Calculated properties

Ni₆Fe₄CoPt [P1, no. 1] was studied in r²SCAN, where its mean atomic volume equals 11.5 A^3/atom. Zn₂Ge₃O₈ [C2/m, no. 12] was studied in HSE06, where its mean atomic volume equals 10.4 A^3/atom. Experiment gives Zn2Ge3O8 (P4332) a volume of 10.65 Å³/atom (diffraction). Within PBEsol, Ta₃NbC₂N₂ [Pmm2, no. 25] is found to have a mean atomic volume of 11.0 A^3/atom. ScHfCuGa [F4̄3m, no. 216] was studied in r²SCAN, where its mean atomic volume equals 17.6 A^3/atom. Within rVV10, Sn₂Pt₂SSe₇ [Cm, no. 8] is found to have a mean atomic volume of 24.0 A^3/atom. Within PET-OMat-S (machine-learned potential), Cs₂Zn₂STe₂ [C2/m, no. 12] is found to have a mean atomic volume of 35.5 A^3/atom. Within r²SCAN, Ta₂Rh [I4/mcm, no. 140] is found to have a mean atomic volume of 17.0 A^3/atom. Within r²SCAN, Hf₅NbIn₂ [I4/mmm, no. 139] is found to have a mean atomic volume of 21.6 A^3/atom. CaRu₂S₄O₂ [C2, no. 5] was studied in PBEsol, where its mean atomic volume equals 16.2 A^3/atom. Ba₂Mg₄SbAsBi₂ [Cm, no. 8] was studied in PET-OMat-S (machine-learned potential), where its mean atomic volume equals 32.7 A^3/atom. Within MS1, Zn₂AlGa₃Se₄S₄ [P222, no. 16] is found to have a mean atomic volume of 22.7 A^3/atom. FeBi2HfO6 [P21/c] was studied in r²SCAN, where its mean atomic volume equals 13.1 A^3/atom. Within rVV10, Hf₂TaSe₃Te₃ [Cm, no. 8] is found to have a mean atomic volume of 27.8 A^3/atom. Mn₃FePt₄Ni₅ [Cm, no. 8] was studied in PET-OMat-S (machine-learned potential) (remark: not the ground state), where its mean atomic volume equals 13.1 A^3/atom. Within Stillinger-Weber (force field), Hg₂Zn₃Se₃STe [Pm, no. 6] is found to have a mean atomic volume of 25.4 A^3/atom. Within r²SCAN, La₂CuSn₄ [Pm, no. 6] is found to have a mean atomic volume of 26.9 A^3/atom. Within r²SCAN, MnRuNiGa [F4̄3m, no. 216] is found to have a mean atomic volume of 12.8 A^3/atom. CsK₃Te₂Cl₈I₄ [P4̄m2, no. 115] was studied in SevenNet-l3i5 (machine-learned potential), where its mean atomic volume equals 37.0 A^3/atom. Within PBEsol, BaCoGa2 [P21/m] is found to have a mean atomic volume of 20.8 A^3/atom. Ba₅SrS₆ [C2/m, no. 12] was studied in r²SCAN, where its mean atomic volume equals 32.2 A^3/atom. Within PBEsol, MgScGaSe₄ [P222, no. 16] is found to have a mean atomic volume of 26.8 A^3/atom. MgMo2Ni2Rh [I4mm] was studied in r²SCAN, where its mean atomic volume equals 13.6 A^3/atom. Within HISS, Ru₆GaGe [P6̄m2, no. 187] is found to have a mean atomic volume of 13.3 A^3/atom. Within r²SCAN, KAlSeS [C2, no. 5] is found to have a mean atomic volume of 28.5 A^3/atom. Within PET-OMat-S (machine-learned potential), FeCoGaSi [F4̄3m, no. 216] is found to have a mean atomic volume of 11.2 A^3/atom. zircon-type hafnium(IV) silicate was studied in r²SCAN, where its mean atomic volume equals 10.7 A^3/atom. In experiments on it, the volume is 10.73 Å³/atom (diffraction). Within PBEsol, Pb3S2Se [P21/m] is found to have a mean atomic volume of 26.6 A^3/atom. InGa₂Al₃P₆ [R3, no. 146] was studied in r²SCAN, where its mean atomic volume equals 21.2 A^3/atom. AuBiTe₃ [Cmc2₁, no. 36] was studied in PET-OMAD-S+D3(BJ) (machine-learned potential), where its mean atomic volume equals 32.3 A^3/atom. Within PET-OMAD-S+D3(BJ) (machine-learned potential), Ga5PAs3Sb [Cm] is found to have a mean atomic volume of 22.4 A^3/atom. Within rVV10, Hf₃S₄SeTe [Cm, no. 8] is found to have a mean atomic volume of 25.0 A^3/atom. In₂AsPS₄Se₄ [C2, no. 5] was studied in PET-OMat-S+D3(BJ) (machine-learned potential), where its mean atomic volume equals 25.9 A^3/atom.